Simulation summary

* N$_{2}$ScY [P4/mmm], (110) slab, 4.7 Å slab: DFT (PBE) ionization potential 2.75 eV
* ILi, (110) slab, thickness ≈ 10 Å, Cu substituted for the outermost Li: DFT-LDA ionization potential 5.99 eV
* SiGe [C2/c], (100) surface, 9.6 Å film, hydrogen-capped: DFT (PBEsol) ionization potential 4.60 eV
* InSbSeTe$_{2}$ [R3m], 2D form, 2-layer slab: PBE+D3(BJ) (remark: doubtful) ionization potential 4.37 eV
* BiRb$_{3}$ [P6$_{3}$/mmc], (0001) slab, 17.4 Å slab: DFT (PBE) ionization potential 2.18 eV
* brucite MgH2O2 [P-3m1], sheet, 3 layers: PBE+D3 ionization potential 4.53 eV
* hexagonal La$_{2}$O$_{2}$S, (11-20) slab, 10.2 Å slab: DFT (PBE) ionization potential 4.16 eV
* SSeSn [C2/m], 2D form, 1-layer slab: DFT-LDA ionization potential 6.28 eV
* In$_{2}$SSe [P-3m1], 2D form, 2-layer slab: DFT (PBE) ionization potential 5.84 eV
* monoclinic O$_{2}$Zr, (010) slab, 7.8 Å slab: DFT-LDA ionization potential 3.89 eV
* baddeleyite O$_{2}$Ti, (001) slab, 7.4 Å slab: DFT (PBEsol) (remark: doubtful: the cells may differ in a second way, such as a distortion that only some of them made, so their differences needn't come from the stated change) ionization potential 7.72 eV [observed: O2Ti (P42/mnm): ionisation energy = 7.57 eV (single crystal, (001) face, UPS work function plus XPS valence-band edge)]
* alpha-O$_{2}$Pt [P-3m1], 2D form, 4-layer slab: DFT-LDA ionization potential 7.07 eV
* SeTeZn$_{2}$ [P3m1], (11-20) slab, 4.1 Å slab: HSEsol ionization potential 6.41 eV
* Sc3InN4 [C2/m], (010) surface, 6.4 Å film: DFT (PBE) ionization potential 4.17 eV
* In2AlPAs2 [P3m1], (11-20) surface, 4.2 Å film: PBEsol+D3 ionization potential 5.39 eV
* zinc-blende GaN [F-43m], (110) slab, 14.6 Å slab: HSE06@PBE ionization potential 6.65 eV [observed: GaN (P63mc): ionisation energy = 7.5 eV (p-type; sum of electron affinity and band gap)]
* AgAsO2 [C2], (001) surface, 18.9 Å film: r2SCAN meta-GGA ionization potential 5.25 eV
* ScAlN2 [Pna21], (010) surface, 6.8 Å film: DFT-LDA ionization potential 4.70 eV
* Ca$_{3}$S$_{2}$Se [P-6m2], (11-20) slab, 8.0 Å slab: r2SCAN+rVV10 ionization potential 4.85 eV
* rutile-type O$_{2}$Si, (001) slab, 6.7 Å slab: PBE+D3(BJ) ionization potential 6.77 eV [observed: O2Si (amorphous): ionisation energy = 9.4 eV]
* hexagonal Na$_{3}$Sb, (0001) slab, 19.1 Å slab: DFT (PBEsol) ionization potential 2.81 eV [observed: Na3Sb (P63/mmc): ionisation energy = 3.1 eV (film, photoelectric threshold energy, photoemission threshold)]
* S$_{2}$W [P6$_{3}$/mmc], 2D form, 1-layer slab: DFT (PBE) ionization potential 5.57 eV [observed: S2W (R3m): ionisation energy = 5.74 eV (film, 1 layer)]
* Pb5S2Se2Te [I4mm], (100) surface, 8.6 Å film: DFT-LDA ionization potential 4.72 eV
* GeHfO$_{4}$ [I4$_{1}$/a], (001) slab, 10.5 Å slab: HSE06@PBE ionization potential 8.87 eV